DFT results

Q: What does DFT-r2SCAN give for Fe₅Ir₄ [I4/mmm] (remark: not the ground state)?
A: The magnetic moment is 1.56 μB/atom.

Task: estimate the DFT-r2SCAN result for pyrochlore Bi2Sn2O7 [Fd-3m].
Answer: lattice constant a 10.64 Å, density 8.467 g/cm³, mean distance to the nearest neighbour 2.133 Å, shortest distance from Sn to its first shell of neighbours 2.069 Å and longest distance from Sn to its first shell of neighbours 2.069 Å

Task: estimate the DFT-r2SCAN result for CuNbO₃ [P2₁/c] (under biaxial strain of +1.6% in the (100) plane) (remark: doubtful: two programs disagree under PBEsol).
Answer: median energy of the optical transitions 3.224 eV

Task: estimate the MACE-MPA-0 (machine-learned potential) result for Cd₂GeO₄ [I4̄2d].
Answer: bulk modulus 76 GPa

Q: What does AM05 give for NbCo₂ [P6₃/mmc]?
A: The magnetic moment is 0.25 μB/atom.

Q: What does TASK give for W2TiS5Te [Cm] (-1% biaxial strain in the (001) plane)?
A: The calculated smallest direct gap is 0.589 eV.

Q: What does DFT-r2SCAN give for NaAuO₂ [Cmcm]?
A: The electron effective mass is 0.77 m_e.

Task: estimate the DFT-r2SCAN result for Co₃Pd₅ [P4/mmm].
Answer: volume 13.7 Å³/atom

Task: estimate the PBEsol+D3(BJ) result for bcc In.
Answer: volume 24.3 Å³/atom
As measured, In (I4/mmm) has a volume of 26.02 Å³/atom (diffraction).

Q: What does DFT-HSE06 give for ZnAuAg3 [Cm] (Cm order with 100% unlike pairs)?
A: The calculated band gap is 0.00 eV.

Q: What does DFT-PBEsol give for PtCu₃ [P4/nmm]?
A: The density of states within about 0.2 eV of the Fermi level is 0.517 states/eV per atom.

Q: What does DFT-PBEsol give for K2PtBr6 [P4/mnc]?
A: The mean electronic relative permittivity is 4.652 and the long-wavelength refractive index (mean over directions) is 2.157.